DFT results

DFT-LDA gives Mn3Fe3SbP2 in No. 174 a DOS within ~0.4 eV of EF of 0.690 states/eV per atom, a DOS spin polarization near EF of -55.74 % and a largest on-site spin moment of 2.623 μB.

r2SCAN+D3(BJ) predicts that a sheet of 3R-WS2 in R3m (1 layer) has an energy of cleavage of 0.45 J m-2.

DFT (PBE) predicts that Cs2PbCdBr6 in P4/mmm has a reciprocal of the direction-averaged inverse hole effective mass of 0.363 m0.

PBE+D3(BJ) predicts that 3R-TaSe2 has a DOS within ~0.2 eV of EF of 0.784 states/eV per atom and a Fermi-surface average of vF of 2.761 10⁵ m/s.

PET-OMat-S (machine-learned potential) gives Bi substituting for Ge in GeSi4 in Imma (1 in 6) a substitution energy of 1.64 eV.

DFT (PBEsol) predicts that a pyrite-type RuO2(001) slab (4.8 Å film) has a surface formation energy of 1.69 J m-2.

DFT-LDA gives a 2D sheet of Janus SnSSe in No. 156 (1 layer) (remark: doubtful) an ionisation energy of 6.37 eV.

PET-OMat-S (machine-learned potential) gives a bcc Fe(111) slab (4.1 Å film) a surface formation energy of 2.74 J m-2. In the lab, Fe (Im-3m) shows a mean surface energy of 1.95 J/m² (in ultra high vacuum or helium).

PBE+D3(BJ) gives a neutral sulfur vacancy defect (next to 2 Pt and 1 Sn) in SnPtS4 in No. 10 (under -2.25% of biaxial strain in the (001) plane ({10-10} on the underlying hexagonal axes), 24-atom cell, from the pure elements) a formation energy of 2.04 eV.

DFT (PBEsol) predicts that an AlSb(100) slab in No. 63 (10.9 Å film) has a surface formation energy of 0.52 J m-2.

PET-OMat-S (machine-learned potential) gives neutral interstitial hafnium in ordered Hf0.5Zr0.5O2 in No. 115 (24-atom cell, from the pure elements) a formation energy of 4.24 eV.

HSE06@PBE gives a neutral chlorine vacancy defect (site 2 of 2) in ordered KCl0.8I0.2 in No. 12 (30-atom cell) a calculated width of the largest electronic gap close to EF of 2.937 eV, a calculated HOMO-LUMO gap of 0.527 eV and a largest on-site spin moment of 0.007 μB.

PBEsol+D3 predicts that ordered Al0.5Ga0.5As in No. 8 has an enthalpy of formation of -0.38 eV per atom.

r2SCAN meta-GGA predicts that neutral antisite selenium on the sulfur sublattice in NbPtSSe3 in No. 156 (24-atom cell) has a DOS within ~0.4 eV of EF of 0.411 states/eV per atom.

HSE06@PBE predicts that w-BN in P63mc has a calculated minimum vertical band gap of 10.07 eV. As measured, BN (hexagonal (h-BN), P63/mmc) has a smallest direct gap of 6.4 eV (film, 300 K, photocurrent spectroscopy).

revPBE gives a slab model of the (010) surface of CrMnAs2 (about 12 Å thick (on the ordered crystal's own axes), with V for the outermost Cr) a vacuum work function of 2.98 eV.

DFT (PBEsol) predicts that the (100) surface of CaGa in Cmcm (7.9 Å film) has a vacuum work function of 3.06 eV.

DFT (PBE) gives beta-quartz GeO2 (remark: doubtful) a reciprocal of the direction-averaged inverse hole effective mass of 3.636 m0.

WC gives a Mo3TlSe3(0001) slab in No. 176 (8.9 Å film) a vacuum work function of 4.49 eV.

PBE+D3 gives a neutral silicon vacancy defect in beta-Si3N4 (28-atom cell, Si-rich) (remark: doubtful: it includes the strain energy of another functional's geometry) a formation energy of 11.21 eV.

DFT (PBE) gives LaSi2TaO8 in No. 119 (remark: doubtful) a CBM effective mass of 2.37 m0.

DFT (PBE) gives Nb2WMo2 in No. 166 a DOS within ~0.2 eV of EF of 0.529 states/eV per atom.

DFT (PBE) predicts that a neutral silicon vacancy defect in Ir2ZnSi2 in No. 164 (30-atom cell, from the pure elements) has a formation energy of 1.90 eV.

DFT (PBEsol) predicts that a Ta2O5(010) slab in No. 65 (19.5 Å film) has a surface formation energy of 0.76 J m-2.

r2SCAN meta-GGA gives the (110) surface of B20 PtAl in P213 (6.9 Å film) (remark: doubtful: it includes the strain energy of another functional's geometry) a surface formation energy of 1.86 J m-2.

DFT (PBEsol) gives a slab model of the (11-20) surface of YB2 (about 10 Å thick, with Hf for the outermost Y) a DOS within ~0.2 eV of EF of 0.553 states/eV per atom.

rev-vdW-DF2 gives a TiVSi4(001) slab in No. 13 (11.5 Å film) (remark: doubtful: it includes the strain energy of another functional's geometry) a surface formation energy of 2.17 J m-2.

DFT (PBEsol) gives Cs2NaAlCl6 in No. 225 an a-axis lattice constant of 10.21 angstrom.

DFT (PBE) gives a FeNiB2(010) slab in No. 38 (8.7 Å film) a DOS within ~0.2 eV of EF of 0.532 states/eV per atom, a DOS spin polarization near EF of -15.57 % and a largest on-site spin moment of 2.037 μB.

HSE06@PBE gives a 2D sheet of ordered In0.5Ga0.5Se in No. 164 (2 layers) an ionisation energy of 6.06 eV.

DFT (PBE) predicts that the (001) surface of SnHf3O8 in Immm (6.8 Å film) has a calculated electronic band gap of 3.17 eV.

DFT-LDA predicts that a NiSi(010) slab in No. 59 (6.6 Å film) (remark: doubtful: it includes the strain energy of another functional's geometry) has a surface formation energy of 2.22 J m-2.